DFT results

HSE12s gives a (001) slab of CaTiF6 (calcium titanium fluoride) (about 8 Å thick, with Cl for the outermost F) a theoretical band gap of 5.02 eV.

r²SCAN predicts that the (10-10) face of In-Sn compound In5Sn [R32, #155] (8.2 Å film) has a theoretical band gap of 0.00 eV.

GGA-PBEsol gives Nb2TiVS8 (niobium titanium vanadium sulfide) [Cmmm, #65] a formation energy of -1.00 eV per atom.

sX-LDA predicts that the (101) surface of Cu2ZnI4 [I-42m] (21.3 Å film) has an ionization potential of 6.69 eV.

r²SCAN gives ordered Cd0.8Hg0.2Te(100) surface [I-4m2, #119] (4.6 Å film) an electron affinity of 3.62 eV.

HLE16 predicts that Zr at the Ag position in chalcopyrite AgInS2 (1 in 10) (remark: doubtful: the moment doesn't fit the electron count, so bands are partly filled on this k-mesh) has a net spin moment of the cell of 2.041 μB and a largest spin moment on one atom of 1.360 μB.

SevenNet-0+D3(BJ) (machine-learned potential) predicts that Er substituting for Ca in orthorhombic CaZrO3 [Pnma] (1 in 8) has a substitution energy of -0.40 eV.

HSE gives a neutral Zn vacancy (7-fold site) in Ca2Au3Zn6 [P31m] (33-atom cell, from the pure elements) (remark: doubtful: it includes the strain energy of another functional's geometry) a formation energy of 1.12 eV.

TASK gives C1 Hf6 N7 Zr2 [Pmmm, #47] a density of states within about 0.4 eV of the Fermi level of 0.250 states/eV per atom.

GGA-PBEsol predicts that the (110) face of HfTaC2 (hafnium tantalum carbide) [P4/nmm, #129] (6.8 Å film) has a density of states within about 0.2 eV of the Fermi level of 0.237 states/eV per atom.

HSE predicts that the V-Cr-Os-Ru compound V6CrOs3Ru2 [Immm, #71] has a theoretical band gap of 0.00 eV.

r²SCAN gives F at the O position (site 1 of 3) in Ca1 Ge1 Hf1 O5 [C2/c, #15] (1 in 20) a lattice constant a of 6.843 Å, a lattice constant b of 9.157 Å, a lattice constant c of 7.567 Å, a mean distance from the doped site to its 3 nearest neighbours of 2.245 Å and a change in volume per atom of 1.917 %.

PET-OMat-S (machine-learned potential) gives ordered Sr2GaSi0.5Ge0.5N [Pm, #6] a volume of 23.7 Å³ per atom.

r²SCAN gives ordered Li2Mg0.5Cd0.5CoN2 [Pm, #6] (remark: not the ground state) a formation energy of -0.23 eV per atom.

PBEsol+D3 gives a neutral Zn vacancy (site 6 of 7) in CdZn7O8 [P3m1] (64-atom cell) (remark: doubtful: the moment doesn't fit the electron count, so bands are partly filled on this k-mesh) a net spin moment of the cell of 1.683 μB and a largest spin moment on one atom of 0.360 μB.

Experimentally, GeO2 (P42/mnm) has a band gap of 4.68 eV (rutile, 10 K, optical absorption). HSE gives rutile GeO2 [P42/mnm] a theoretical widest gap near the Fermi level of 3.824 eV and a theoretical gap between filled and empty levels of 3.824 eV.

GGA-PBEsol predicts that CaFeGaO4 (calcium iron gallium oxide) [Cmcm, #63] has a largest spin moment on one atom of 3.637 μB.

GGA-PBEsol gives Na at the Ti position (6-fold site) in TiO (titanium oxide) [P-62m, #189] (1 in 18) a substitution energy of 1.90 eV.

GGA-PBEsol predicts that the Pt-Pd compound Pt3Pd13 [Amm2, #38] has a density of states within about 0.4 eV of the Fermi level of 1.648 states/eV per atom.

HSE predicts that C1 Si3 [P-1, #2] has a density of states within about 0.4 eV of the Fermi level of 0.145 states/eV per atom.

r²SCAN predicts that Cr5WOs2S8 (chromium tungsten osmium sulfide) [P1, #1] has a transverse speed of sound in a polycrystal of 3.294 km/s and an elastic Debye temperature of 449.5 K.

PBE0 gives Te at the S position (site 2 of 3) in ordered Sn0.5Ge0.5S0.375Se0.625 [Pm, #6] (1 in 6) a theoretical widest gap near the Fermi level of 1.777 eV and a theoretical gap between filled and empty levels of 1.777 eV.

GAM predicts that a neutral Zr vacancy in CuMnZrS4 (copper manganese zirconium sulfide) [Imma, #74] (28-atom cell) has a density of states within about 0.4 eV of the Fermi level of 0.430 states/eV per atom, a spin polarisation near the Fermi level of 70.48 %, a net spin moment of the cell of 12.01 μB and a largest spin moment on one atom of 3.789 μB.

LDA gives the Rh-Ir-Pt compound Rh2Ir5Pt [C222, #21] a density of states within about 0.4 eV of the Fermi level of 1.104 states/eV per atom.

optB86b-vdW predicts that Ta at the Hf position in Hf2CrB6 (hafnium chromium boride) [P-31m, #162] (1 in 6) has a density of states within about 0.4 eV of the Fermi level of 0.278 states/eV per atom, a spin polarisation near the Fermi level of 27.39 %, a net spin moment of the cell of 6.058 μB and a largest spin moment on one atom of 1.949 μB.

GGA-PBEsol gives a neutral In antisite on the Ga site in ordered In0.25Ga0.25Al0.5P [Pmm2, #25] (64-atom cell) a theoretical widest gap near the Fermi level of 1.421 eV and a theoretical gap between filled and empty levels of 1.421 eV.

HSE gives Al3 Ga2 N2 P3 [P1, #1] a theoretical widest gap near the Fermi level of 0.760 eV and a theoretical gap between filled and empty levels of 0.760 eV.

HSE predicts that Cd at the Zn position in Ir-Zn-Ga compound Ir3ZnGa2 [P4/mmm, #123] (1 in 4) has a substitution energy of 1.26 eV.

MACE-MPA-0 (machine-learned potential) gives Co2Ga2Sn [P-3m1] an elastic constant C44 of 44.95 GPa and a Poisson's ratio (Hill average) of 0.295.

r²SCAN predicts that neutral N in an interstitial position in Mn-Pd-Ga compound MnPd14Ga [P4/mmm, #123] (32-atom cell) has a largest shift of a host atom of 0.108 Å.

r²SCAN predicts that Cl6 Cs1 Li1 Te1(11-20) surface [P312, #149] (9.9 Å film) has a surface energy of 0.23 J/m².

LDA+U gives the (10-10) surface of CdCo2F6 [P-31m] (4.5 Å film) a net magnetic moment of 0.67 μB per atom.